DFT (PBE) run on tetrataenite (NiFe) finished: net magnetic moment μ = 1.61 μB per atom [experiment: NiFe (alloy, Fm-3m): saturation moment per atom 1.64 μB (magnetic induction)]